DFT results

compound	symmetry	case	functional	remark	result	experimental value
CsVBr3	P6_3/mmc	+4.5% (10-10) biaxial strain	PBE	not the ground state	largest spin moment on one atom 3.177 μB	unstrained CsVBr3 (P63/mmc): ordered moment = 1.87 μB (for V, at a low temperature, by neutron scattering)
LaCeH6	R-3m	-	PET-OMat-S (machine-learned potential)	-	lowest optical phonon at the zone centre (negative if imaginary) 68.64 cm⁻¹	-
PbSnBi2	R3m	-	PET-MAD-S 1.6 (machine-learned potential)	-	volume 43.2 Å³/atom	-
Fe2Co3Ni	Cm	+2.25% (100) biaxial strain	PBE	-	density of states at the Fermi level 0.918 states/eV per atom; spin polarisation near the Fermi level -66.85 %; largest spin moment on one atom 2.669 μB; mean in-plane stress, positive in tension 6.449 GPa	-
Lu2ScAlO6	P-6m2	-	r²SCAN	doubtful: it includes the strain energy of another functional's geometry	formation energy -3.80 eV/atom	-
Mo4GaSe4S4	Cm	-	PBEsol	doubtful	density of states within about 0.4 eV of the Fermi level 0.331 states/eV per atom; spin polarisation near the Fermi level -17.10 %	-
stannite Cu2HgSiTe4	-	-	PW91	-	volume 28.7 Å³/atom	-
NdLaCo10	Pmmm	-1.5% (100) biaxial strain	PBE	doubtful	spin polarisation near the Fermi level -43.62 %	-
ordered Ga0.4Al0.6As0.6Sb0.4	R3m	-	MACE-MPA-0 (machine-learned potential)	-	shear modulus (Hill average) 27.94 GPa; Young's modulus (Hill average) 72.67 GPa; elastic constant C11 103.2 GPa; elastic constant C12 39.84 GPa; elastic constant C13 35.48 GPa; elastic constant C33 119.2 GPa	-
CaH2O2	P-3m1	-0.75% (0001) biaxial strain	PBE+D3(BJ)	without LO-TO splitting	highest zone-center phonon frequency 3721 cm-1	unstrained CaH2O2 (brucite type, P-3m1): highest zone-centre phonon = 3645 cm⁻¹ (powder, infrared spectroscopy)
Ni3Pd	P-3m1	-	PBE	-	density of states within about 0.4 eV of the Fermi level 1.612 states/eV per atom; spin polarisation near the Fermi level -67.27 %; largest spin moment on one atom 0.832 μB	-
BaCO3	Pnma	-	SCAN	-	mean electron effective mass 0.57 m_e	-
ordered Ga0.4Al0.6P0.4As0.6	R3m	-	MACE-MPA-0 (machine-learned potential)	-	formation energy -0.47 eV/atom	-
Hf3WFe8	P3m1	-	PET-OMat-S (machine-learned potential)	-	shear modulus (Hill average) 67.19 GPa; Young's modulus (Hill average) 170.5 GPa; elastic constant C11 204.1 GPa; elastic constant C12 66.11 GPa; elastic constant C13 80.86 GPa; elastic constant C33 252.6 GPa	-
Sc5AlN6	C2/m	-	HSE06	-	calculated smallest direct gap 1.731 eV	-
TiTaNbCo9	P4mm	-	PET-OMat-S (machine-learned potential)	without LO-TO splitting	highest zone-center phonon frequency 274 cm-1	-
ZrTiSi2	Pmc21	+1% uniaxial strain along [001]	r²SCAN	-	density of states within about 0.2 eV of the Fermi level 0.262 states/eV per atom	-
Fe4CoPtNi2	P4mm	-	PET-OMat-S (machine-learned potential)	-	formation energy -0.02 eV/atom	-
LuGaPAs	Pmm2	(010) in-plane biaxial strain of +1.6%, no out-of-plane cell relaxation	r²SCAN	-	calculated smallest direct gap 1.056 eV	-
ordered HgS0.4Se0.6	I-4m2	-	PET-OMat-S (machine-learned potential)	-	shear modulus (Hill average) 15.13 GPa; Young's modulus (Hill average) 40.61 GPa; elastic constant C11 68.66 GPa; elastic constant C12 21.80 GPa; elastic constant C13 37.56 GPa; elastic constant C33 54.37 GPa	-
ordered In0.75Ga0.25Sb	P3m1	+4.5% (0001) biaxial strain	TPSS	doubtful	density of states within about 0.2 eV of the Fermi level 0.059 states/eV per atom	-
Al3As2Sb	I-4m2	-1% biaxial strain in the (001) plane	r²SCAN	without LO-TO splitting	highest zone-center phonon frequency 380 cm-1	-
P2Se3	-	two-dimensional (2D) nanosheet, uniaxially strained in-plane by -1%, normal to a shortest lattice vector	PBEsol	-	calculated smallest direct gap 1.974 eV	-
chalcopyrite ZnGeAs2	I-42d	+0.5% uniaxial deformation along [001]	PBE	-	energy relative to the unstrained cell 0.109 meV/atom; uniaxial stress, positive in tension 0.324 GPa	-